DFT results

DFT-r2SCAN gives HfSi3C4 (No. 156) (remark: doubtful) an electron effective mass m* of 0.83 m0. SevenNet-0 (machine-learned potential) predicts that gadolinium gallium oxide (GdGaO3) (No. 161) has a volume of 12 Å^3/atom. PBE+rVV10L predicts that lithium gallium oxide (LiGaO2) (No. 123) has a volume of 9 Å^3/atom. In experiments on LiGaO2 (Pna21), the volume is 10.75 Å³/atom (diffraction). DFT-PBEsol gives zinc gallium oxide (Zn2Ga2O5) (No. 194) a volume of 11 Å^3/atom. PET-OMAD-S (machine-learned potential) gives Pt6AgZn intermetallic (No. 123) (-0.5% uniaxial strain along [100]) a volume of 15 Å^3/atom. DFT-PBEsol gives indium scandium oxide (InScO3) (No. 167) a volume of 12 Å^3/atom. DFT-PBE gives ordered Ge0.75Si0.25 (No. 31) (+1.5% uniaxial strain along [001], other dimensions held) a calculated bandgap energy of 0.0 eV. DFT-PBE gives Ge11C (No. 156) an elastic tensor component C33 of 165.4 GPa and an elastic tensor component C44 of 38.67 GPa.